{"compound": "Zn5Se3Te2", "space_group": "R3m, No. 160", "method": "PET-OMAD-S (machine-learned potential)", "remark": "without LO-TO splitting", "highest Γ-point phonon frequency [cm^-1]": 231}
{"compound": "Sn2WS5Se", "space_group": "P3m1, No. 156", "method": "r2SCAN+rVV10", "remark": "without LO-TO splitting", "highest Γ-point phonon frequency [cm^-1]": 376}
{"compound": "Pd2RhAl", "space_group": "P4/mmm, No. 123", "method": "DFT-HSE06", "remark": "without LO-TO splitting", "highest Γ-point phonon frequency [cm^-1]": 251}
{"compound": "Ca2MgPd2", "space_group": "Immm", "system": "+0.8% biaxial strain in the (001) plane", "method": "PET-OMAD-S (machine-learned potential)", "remark": "without LO-TO splitting", "highest Γ-point phonon frequency [cm^-1]": 277}
{"compound": "CsPbCO3F", "space_group": "P-6m2, No. 187", "system": "biaxial ε∥ = +1.5%, (0001) plane", "lab value": "unstrained CsPbCO3F (P-6m2): highest zone-centre phonon = 1407 cm⁻¹ (vibrational spectroscopy)", "method": "PET-OMat-S (machine-learned potential)", "remark": "without LO-TO splitting", "highest Γ-point phonon frequency [cm^-1]": 1378}
{"compound": "half-Heusler VNiSb", "system": "under 2.5 GPa pressure", "method": "DFT-HSE06", "remark": "without LO-TO splitting", "highest Γ-point phonon frequency [cm^-1]": 213}
{"compound": "cobalt distannide", "space_group": "Fm-3m, No. 225", "system": "biaxial ε∥ = -0.5%, (001) plane", "method": "MACE-MPA-0 (machine-learned potential)", "remark": "without LO-TO splitting", "highest Γ-point phonon frequency [cm^-1]": 191}
{"compound": "Pt7Al", "space_group": "Fm-3m, No. 225", "method": "DFT-PBEsol", "remark": "without LO-TO splitting", "highest Γ-point phonon frequency [cm^-1]": 214}
{"compound": "Na2AsPS4", "space_group": "P1", "method": "r2SCAN+D3(BJ)", "remark": "without LO-TO splitting", "highest Γ-point phonon frequency [cm^-1]": 514}
{"compound": "TiNb2Ru5Al2", "space_group": "P4/mmm, No. 123", "method": "DFT-PBEsol", "remark": "without LO-TO splitting", "highest Γ-point phonon frequency [cm^-1]": 394}
{"compound": "YIn2ScN4", "space_group": "Pm, No. 6", "method": "DFT-HSE06", "remark": "without LO-TO splitting", "highest Γ-point phonon frequency [cm^-1]": 632}
{"compound": "Hg2GeSiBi4", "space_group": "I-4, No. 82", "method": "DFT-r2SCAN", "remark": "without LO-TO splitting", "highest Γ-point phonon frequency [cm^-1]": 277}
{"compound": "CaSF", "space_group": "C2/m, No. 12", "system": "lattice fixed to that of BaSF", "method": "DFT-r2SCAN", "remark": "without LO-TO splitting", "highest Γ-point phonon frequency [cm^-1]": 473}
{"compound": "MgCu2SiSe3Te", "space_group": "Cm, No. 8", "method": "DFT-r2SCAN", "remark": "without LO-TO splitting", "highest Γ-point phonon frequency [cm^-1]": 395}
{"compound": "TaNi5", "space_group": "F-43m", "method": "DFT-HSE06", "remark": "without LO-TO splitting", "highest Γ-point phonon frequency [cm^-1]": 457}
{"compound": "inverse perovskite Ti3InN", "method": "SG4", "remark": "without LO-TO splitting", "highest Γ-point phonon frequency [cm^-1]": 603}
{"compound": "SrYGa", "space_group": "I4/mmm", "method": "DFT-HSE06", "remark": "without LO-TO splitting", "highest Γ-point phonon frequency [cm^-1]": 165}
{"compound": "ScYN2", "space_group": "Pmmn, No. 59", "method": "PET-OMAD-S (machine-learned potential)", "remark": "without LO-TO splitting", "highest Γ-point phonon frequency [cm^-1]": 588}
{"compound": "germanous oxide", "space_group": "Imm2, No. 44", "system": "under 2 GPa pressure", "method": "optPBE-vdW", "remark": "without LO-TO splitting", "highest Γ-point phonon frequency [cm^-1]": 559}
{"compound": "1T-titanium disulphide", "space_group": "P-3m1, No. 164", "method": "GFN1-xTB (tight binding)", "remark": "doubtful: it relaxed to a cell whose proportions differ from the given one's by over 8%; without LO-TO splitting", "highest Γ-point phonon frequency [cm^-1]": 312}
{"compound": "CdNbPt2", "space_group": "P4/mmm, No. 123", "method": "BEEF-vdW", "remark": "without LO-TO splitting", "highest Γ-point phonon frequency [cm^-1]": 216}
{"compound": "Cd2ZnTe3", "space_group": "P3m1, No. 156", "method": "DFT-HSE06", "remark": "without LO-TO splitting", "highest Γ-point phonon frequency [cm^-1]": 178}
{"compound": "β-gallium monosulfide", "system": "+1.2% shear deformation between [1-100] and [0001]", "lab value": "unstrained GaS (layered hexagonal, P63/mmc): highest zone-centre phonon = 359 cm⁻¹ (Raman spectroscopy)", "method": "r2SCAN+D3(BJ)", "remark": "without LO-TO splitting", "highest Γ-point phonon frequency [cm^-1]": 367}
{"compound": "orthorhombic cadmium diphosphide", "system": "biaxial ε∥ = -2.4%, (001) plane", "lab value": "unstrained CdP2 (P43212): highest zone-centre phonon = 465.7 cm⁻¹ (single crystal, infrared reflectance)", "method": "DFT-HSE06", "remark": "without LO-TO splitting", "highest Γ-point phonon frequency [cm^-1]": 485}